First-principles data

HSE06 gives Mg2Cd5Te7 (R3m) an a-axis length of 4.624 Å, a length of lattice vector c of 79.14 Å, a density ρ of 5.113 g cm⁻³ and an average nearest-neighbour interatomic distance of 2.823 Å.

PBEsol predicts that Cd3S2Se (Immm) has an a-axis length of 3.862 Å, a lattice parameter b of 5.486 Å, a length of lattice vector c of 11.62 Å, a density ρ of 6.477 g cm⁻³ and an average nearest-neighbour interatomic distance of 2.695 Å.

r2SCAN predicts that GaP (P6_3/mmc) (external pressure of 2 GPa) has an a-axis length of 3.575 Å, a length of lattice vector c of 5.992 Å, a density ρ of 5.042 g cm⁻³, an average nearest-neighbour interatomic distance of 2.550 Å and an avg. NN distance at the Ga site (6 neighbors) of 2.550 Å. Experiment gives GaP (zincblende, F-43m) at ambient pressure a density of 4.129 g/cm³.

rVV10 gives CdSn2I6 (C2/m) an a-axis length of 15.92 Å, a lattice parameter b of 4.448 Å, a length of lattice vector c of 10.39 Å, a density ρ of 5.141 g cm⁻³, an average nearest-neighbour interatomic distance of 3.137 Å and a lattice angle β of the conventional cell of 102.5 degrees.

r2SCAN+D3(BJ) predicts that TiPt2Se6 (P-3m1) (at 6 GPa) has an a-axis length of 3.631 Å, a length of lattice vector c of 15.24 Å, a density ρ of 8.700 g cm⁻³, an average nearest-neighbour interatomic distance of 2.500 Å, a minimum first-shell distance around Se of 2.472 Å and a longest Se bond length in the first coordination shell of 2.552 Å.

r2SCAN predicts that CaAuP (P6_3/mmc) has an a-axis length of 4.262 Å, a length of lattice vector c of 7.931 Å, a density ρ of 7.135 g cm⁻³, an average nearest-neighbour interatomic distance of 2.694 Å and an avg. distance from Au to its 3 NNs of 2.461 Å. In the lab, CaAuP (P63/mmc) shows a = 4.245, c = 7.87 Å (diffraction).

PBEsol gives BiInO3 (R3c) an a-axis length of 5.837 Å, a length of lattice vector c of 14.58 Å, a density ρ of 8.613 g cm⁻³, an average nearest-neighbour interatomic distance of 2.162 Å and an avg. distance from Bi to its 6 NNs of 2.389 Å.

r2SCAN predicts that 8H-SiC (external pressure of 6 GPa) has an a-axis length of 3.053 Å, a length of lattice vector c of 19.97 Å, a density ρ of 3.304 g cm⁻³, an average nearest-neighbour interatomic distance of 1.870 Å, a minimum first-shell distance around Si of 1.869 Å and a longest Si bond length in the first coordination shell of 1.877 Å. In experiments on SiC (6H, P63mc) at ambient pressure, the density is 3.21 g/cm³. In experiments on SiC (8H, P63mc) at ambient pressure, a = 3.079, c = 20.147 Å (300 K).

HSE06 gives NaNCO (R3m) an a-axis length of 3.647 Å, a length of lattice vector c of 15.10 Å, a density ρ of 1.862 g cm⁻³ and an average nearest-neighbour interatomic distance of 1.510 Å. In the lab, it shows a = 3.576, c = 15.1 Å and a density of 1.937 g/cm³ (F5_1 type).

r2SCAN predicts that CaWO4 (I41/a) (+0.75% biaxial strain in the (001) plane) has an a-axis length of 5.282 Å, a length of lattice vector c of 11.28 Å, a density ρ of 6.076 g cm⁻³, an average nearest-neighbour interatomic distance of 1.897 Å, a minimum first-shell distance around O of 1.790 Å and a longest O bond length in the first coordination shell of 1.790 Å. Experiment gives unstrained CaWO4 (scheelite, I41/a) a = 5.242, c = 11.372 Å (298 K, X-ray diffraction) and a density of 6.062 g/cm³.

r2SCAN gives TaNbCuAl3 (R3m) (+1% uniaxial strain along [1-100]) an a-axis length of 5.151 Å, a length of lattice vector c of 11.87 Å, a density ρ of 7.687 g cm⁻³, an average nearest-neighbour interatomic distance of 2.607 Å, a minimum first-shell distance around Ta of 2.881 Å and a longest Ta bond length in the first coordination shell of 3.174 Å.

r2SCAN gives InAl2P3 (P3m1) (at 3 GPa) an a-axis length of 3.922 Å, a length of lattice vector c of 9.635 Å, a density ρ of 3.386 g cm⁻³, an average nearest-neighbour interatomic distance of 2.365 Å, a minimum first-shell distance around P of 2.326 Å and a longest P bond length in the first coordination shell of 2.522 Å.

r2SCAN predicts that AuSb (Fm-3m) has an a-axis length of 5.700 Å, a density ρ of 11.43 g cm⁻³ and an average nearest-neighbour interatomic distance of 2.850 Å.

r2SCAN+D3(BJ) gives Ga2SeS (R3m) an a-axis length of 3.666 Å, a length of lattice vector c of 23.61 Å, a density ρ of 4.543 g cm⁻³ and an average nearest-neighbour interatomic distance of 2.392 Å.

r2SCAN predicts that SrMgSe2 (R-3m) ((0001) in-plane biaxial strain of +1.5%) has an a-axis length of 4.214 Å, a length of lattice vector c of 20.18 Å, a density ρ of 4.334 g cm⁻³, an average nearest-neighbour interatomic distance of 2.900 Å, a minimum first-shell distance around Se of 2.837 Å and a longest Se bond length in the first coordination shell of 3.088 Å.

r2SCAN gives ZrTi3Si2Ge2 (Pm) an a-axis length of 5.158 Å, a lattice parameter b of 3.671 Å, a length of lattice vector c of 7.276 Å, a density ρ of 5.622 g cm⁻³, an average nearest-neighbour interatomic distance of 2.539 Å and a lattice angle β of the conventional cell of 110.7 degrees.

PBEsol predicts that Sn2Ge2S3Se (Cm) ((001) in-plane biaxial strain of +1%) has an a-axis length of 13.43 Å, a lattice parameter b of 3.989 Å, a length of lattice vector c of 6.873 Å, a density ρ of 5.104 g cm⁻³, an average nearest-neighbour interatomic distance of 2.620 Å and a minimum first-shell distance around Ge of 2.473 Å.

r2SCAN predicts that Cs3KAu2P2 (Pm) has an a-axis length of 6.427 Å, a lattice parameter b of 6.600 Å, a length of lattice vector c of 6.755 Å, a density ρ of 5.498 g cm⁻³, an average nearest-neighbour interatomic distance of 2.986 Å and a lattice angle β of the conventional cell of 109.6 degrees.

r2SCAN+rVV10 gives h-BN an a-axis length of 2.501 Å, a density ρ of 2.333 g cm⁻³, an average nearest-neighbour interatomic distance of 1.444 Å, a minimum first-shell distance around B of 1.444 Å and a longest B bond length in the first coordination shell of 1.444 Å. As measured, it has a = 2.504, c = 6.666 Å (hexagonal (h-BN)) and a density of 2.25 g/cm³ (graphite-like, crystal specific gravity).

r2SCAN gives B7NAs6 (R3) an a-axis length of 8.643 Å, a length of lattice vector c of 8.012 Å, a density ρ of 5.182 g cm⁻³ and an average nearest-neighbour interatomic distance of 1.893 Å.

r2SCAN gives CsAuZnSe2 (Cmme) an a-axis length of 6.335 Å, a lattice parameter b of 13.82 Å, a length of lattice vector c of 6.690 Å, a density ρ of 6.274 g cm⁻³, an average nearest-neighbour interatomic distance of 2.716 Å and a minimum first-shell distance around Cs of 3.754 Å.

r2SCAN predicts that Rb2K3AgO2Te (Pmm2) has an a-axis length of 5.374 Å, a lattice parameter b of 5.523 Å, a length of lattice vector c of 9.588 Å, a density ρ of 3.243 g cm⁻³, an average nearest-neighbour interatomic distance of 2.596 Å and a minimum first-shell distance around K of 2.703 Å.

r2SCAN predicts that Ru2Ni (P-3m1) ((0001) in-plane biaxial strain of +1.6%) has an a-axis length of 2.684 Å, a length of lattice vector c of 6.267 Å, a density ρ of 11.07 g cm⁻³, an average nearest-neighbour interatomic distance of 2.599 Å, a minimum first-shell distance around Ru of 2.596 Å and a longest Ru bond length in the first coordination shell of 2.684 Å.

r2SCAN gives BaSrSn2Te4 (P2/m) an a-axis length of 8.137 Å, a lattice parameter b of 4.694 Å, a length of lattice vector c of 8.195 Å, a density ρ of 5.466 g cm⁻³, an average nearest-neighbour interatomic distance of 3.276 Å and a lattice angle β of the conventional cell of 109.3 degrees.

r2SCAN gives Rh5Ni (P4/mmm) an a-axis length of 2.679 Å, a length of lattice vector c of 11.04 Å, a density ρ of 12.02 g cm⁻³, an average nearest-neighbour interatomic distance of 2.617 Å, a minimum first-shell distance around Ni of 2.554 Å and a longest Ni bond length in the first coordination shell of 2.679 Å.

HSE06+D3 gives SBr (Aea2) (external pressure of 4 GPa) an a-axis length of 13.29 Å, a lattice parameter b of 6.078 Å, a length of lattice vector c of 4.765 Å, a density ρ of 3.864 g cm⁻³, an average nearest-neighbour interatomic distance of 2.079 Å and a minimum first-shell distance around Br of 2.231 Å. As measured, SBr (Aea2) has a = 13.49, b = 6.788, c = 5.245 Å (diffraction, on the paper's own axes).

HSE06 gives rutile SnO2 (P42/mnm) (+0.8% uniaxial strain along [110]) an a-axis length of 4.777 Å, a length of lattice vector c of 3.179 Å, a density ρ of 6.901 g cm⁻³, an average nearest-neighbour interatomic distance of 2.059 Å, a minimum first-shell distance around O of 2.056 Å and a longest O bond length in the first coordination shell of 2.075 Å. As measured, unstrained SnO2 (cassiterite, P42/mnm) has a density of 6.992 g/cm³ (299 K, X-ray diffraction). As measured, unstrained SnO2 (rutile, P42/mnm) has a = 4.738, c = 3.188 Å (299 K, X-ray diffraction).

HSE06 predicts that half-Heusler ScAuSn (F-43m) has an a-axis length of 6.461 Å, a density ρ of 8.882 g cm⁻³, an average nearest-neighbour interatomic distance of 2.798 Å, a minimum first-shell distance around Sn of 2.798 Å and a longest Sn bond length in the first coordination shell of 2.798 Å. When ScAuSn (F-43m) is measured, a = 6.419 Å (MgAgAs type).

r2SCAN gives Sc4Au3In (R-3m) an a-axis length of 4.840 Å, a length of lattice vector c of 23.75 Å, a density ρ of 9.155 g cm⁻³, an average nearest-neighbour interatomic distance of 2.885 Å, a minimum first-shell distance around Sc of 2.825 Å and a longest Sc bond length in the first coordination shell of 3.598 Å.

r2SCAN gives Mg2BiS (R-3m) an a-axis length of 3.796 Å, a length of lattice vector c of 21.35 Å, a density ρ of 5.415 g cm⁻³ and an average nearest-neighbour interatomic distance of 2.736 Å.

r2SCAN predicts that Ag2B2SeTe3 (C2) ((001) in-plane biaxial strain of -1.5%) has an a-axis length of 11.22 Å, a lattice parameter b of 6.060 Å, a length of lattice vector c of 6.004 Å, a density ρ of 6.453 g cm⁻³, an average nearest-neighbour interatomic distance of 2.312 Å and a minimum first-shell distance around B of 2.069 Å.

r2SCAN gives Ba4RhAsBrCl (P2/m) (-1% uniaxial strain parallel to [010]) an a-axis length of 8.028 Å, a lattice parameter b of 4.591 Å, a length of lattice vector c of 8.219 Å, a density ρ of 4.880 g cm⁻³, an average nearest-neighbour interatomic distance of 3.187 Å and a minimum first-shell distance around Rh of 3.061 Å.